## M'-LuTaO4, [010] axis strained uniaxially by +1.5%
AM05 results
remark: doubtful
electron effective mass: 1.94 electron masses

## MgAg4Sb2 [R-3m, No. 166]
PBE results
density: 7.803 g/cm³
mean distance to the nearest neighbour: 2.927 Å
lattice constant a: 4.785 Å
lattice constant c: 22.52 Å
mean distance from the Mg site to its 14 nearest neighbours: 3.321 Å

## SnZnTe2 [Cm, No. 8]
PBEsol results
formation energy: -0.2 eV per atom

## SrV4O10 [P-1]
PBE+U results
calculated gap between filled and empty bands at the mesh's k-points, which can be wider than the band gap (0 if under 0.1 eV): 1.71 eV

## Cd3ZnSe4 [P-43m, No. 215]
PBE results
remark: doubtful
mean electronic relative permittivity: 8.994
long-wavelength refractive index (mean over directions): 2.999

## IrPdSi4 [R-3m, No. 166], under 2 GPa
PBEsol results
volume: 15 Å³ per atom

## Li2SnN2 [P-3m1, No. 164], [0001]–[1-100] shear strain: +1.12%
MACE-MPA-0 (machine-learned potential) results
lowest optical phonon at the zone centre (negative if imaginary): 210.1 cm⁻¹

## HfReS2Te2 [P3m1, No. 156]
LDA results
calculated band gap: 0.0 eV

## TiMoS2Se2 [P3m1, No. 156]
PBE+D3(BJ) results
formation energy: -1.0 eV per atom

## PtCo3GeSi3 [Pm]
PBEsol results
volume: 13 Å³ per atom

## Nb2O5 [Pbam, No. 55], under uniaxial strain of +1% in the [010] direction, other dimensions fixed
r2SCAN results
remark: doubtful: two programs disagree under PBEsol
hole mass (harmonic mean over directions): 3.987 m_e

## rutile SnO2 [P42/mnm]
LDA results
volume: 12 Å³ per atom
experimental value: volume 11.92 Å³/atom (diffraction)